| formula | symmetry | system | theory | remark | result | experimental value |
|---|---|---|---|---|---|---|
| TaZrSi₃C₅ | Cm | - | PBEsol | - | atomic volume 12.1 Å³ per atom | - |
| PbTlIBr₂ | Cmc2₁ | - | AM05 | - | formation energy -0.97 eV/atom | - |
| InCdLiSe₃ | Cm | +3% biaxial strain in the (010) plane, other dimensions held | HSE06 | - | calculated Eg 1.85 eV | - |
| spinel nickel germanate | - | - | DD-r²SCANH | - | magnetic moment 0.57 μ_B/atom | - |
| CuAgSO₄ | I4̄ | - | MACE-MPA-0 (machine-learned potential) | - | formation energy -1.00 eV/atom | - |
| LaF3 | P63/mmc | +1% uniaxial strain along [0001] | MACE-MPA-0 (machine-learned potential) | - | atomic volume 14.1 Å³ per atom | unstrained LaF3 (P63/mmc): volume 13.70 Å³/atom (diffraction) |
| GeCu₂O₄ | C2/c | - | N12 | - | maximum local spin moment 0.528 μ_B | GeCu2O4 (I41/amd): ordered moment 0.89 μB (for Cu, 2 K, neutron powder diffraction) |
| Sr3Bi2O8 | R-3m | - | PBEsol | - | atomic volume 16.7 Å³ per atom | - |
| InPd | P6/mmm | - | PBEsol | - | compression modulus 116 GPa | - |
| Ga₃PAsSb | P3m1 | -2% uniaxial strain along [0001] | r²SCAN | - | atomic volume 23.6 Å³ per atom | - |
| anatase-type SnO2 | I41/amd | - | TPSS | doubtful: it includes the strain energy of another functional's geometry | formation energy -1.65 eV/atom | SnO2 (tetragonal, P42/mnm): formation enthalpy -580.7 kJ/mol (298 K) |
| Pt₆CrMo | P4/mmm | +3% biaxial strain in the (100) plane | MACE-MPA-0 (machine-learned potential) | - | E_strain 25.41 meV per atom; mean in-plane stress (negative in compression) 8.113 GPa | - |
| Co₃Hf₂Si | P6₃/mmc | - | PBEsol | - | lowest q = 0 optical phonon frequency ν_opt (minus sign if imaginary) 64.37 cm^-1 | - |
| Hf2ZnC | Cmcm | - | PBEsol | - | electronic density of states near the Fermi level (within about 0.2 eV) 0.403 states/eV per atom | - |
| monoclinic CaGe₂O₅ | - | - | r²SCAN | - | formation energy -2.32 eV/atom | - |
| Ag₃Cs₃As₂ | R3̄m | - | HSE06 | - | calculated min. direct gap 2.117 eV | - |
| Cr₂MoC | Cmcm | - | LDA | - | electronic density of states near the Fermi level (within about 0.2 eV) 0.754 states/eV per atom | - |
| NiRuVHf | P4mm | - | SevenNet-l3i5 (machine-learned potential) | - | compression modulus 189 GPa | - |
| C₆H₁₁NO₂ | Pna2₁ | at 4 GPa | r²SCAN+D3(BJ) | doubtful | hole eff. mass (directional harmonic avg.) 1.722 m₀ | - |
| cubic perovskite thallium cadmium fluoride | - | - | MS1 | - | median energy of optical transitions 7.941 eV | - |
| Sn₄Cu₂Pd | C2/m | - | r²SCAN+SOC | doubtful: it includes the strain energy of another functional's geometry | formation energy -0.10 eV/atom | - |
| Be₄KAs₃ | P4/mmm | - | PBEsol | - | compression modulus 48 GPa | - |
| ZnHgCd₄Te₆ | P3m1 | - | PET-OMAD-S (machine-learned potential) | - | Hill-averaged shear modulus GH 14.02 GPa; Hill Young's modulus EH 37.76 GPa; elastic stiffness coefficient c11 59.68 GPa; elastic stiffness coefficient c12 34.71 GPa; elastic stiffness coefficient c13 26.37 GPa; elastic stiffness coefficient c33 75.18 GPa | - |
| Ta₂Ba₃NaO₉ | P3̄m1 | +1.8% shear strain between [1-100] and [11-20] | r²SCAN | - | electronic density of states near the Fermi level (within about 0.4 eV) 0.641 states/eV per atom; E_strain 0.919 meV per atom; tangential stress 1.128 GPa | - |
| InAlCuAgTe₄ | I4̄ | - | PBEsol | - | atomic volume 29.6 Å³ per atom | - |
| Pt₆Co₅Mo | Immm | at 6 GPa | MS-B86bl | - | electronic density of states near the Fermi level (within about 0.4 eV) 0.737 states/eV per atom; spin polarisation of the electronic states near the Fermi level -38.87 %; maximum local spin moment 2.024 μ_B | - |
| MgHgBeS₃ | Imm2 | - | HSE06 | - | calculated Eg 2.58 eV | - |
| Fe₂LiB₂ | I4/mmm | on the lattice of MgFe2B2 | HSE06 | - | calculated Eg 0.00 eV | - |
| Al₄Ga₃InAs₈ | C2 | - | GFN1-xTB (tight binding) | - | atomic volume 22.9 Å³ per atom | - |
| MoWO₆ | P4/mmm | at 5 GPa | r²SCAN | - | lattice parameter a 3.776 Å; unit cell dimension c 7.552 Å; theoretical density 5.795 g/cc; average nearest-neighbor distance 1.886 Å; minimum first-shell coordination distance d_min of W 1.888 Å; first-shell W bond distance (max.) 1.893 Å | - |
| Ni₇LuCa₂P₃ | I4̄m2 | - | MACE-MPA-0 (machine-learned potential) | - | lowest q = 0 optical phonon frequency ν_opt (minus sign if imaginary) 68.41 cm^-1 | - |
| Ni₂SrP₂ | I4/mmm | +2.4% biaxial strain in the (110) plane, other dimensions held | PBEsol | - | calculated Eg 0.00 eV | unstrained Ni2SrP2 (phase not stated): band gap 0 eV (a metal, no gap) |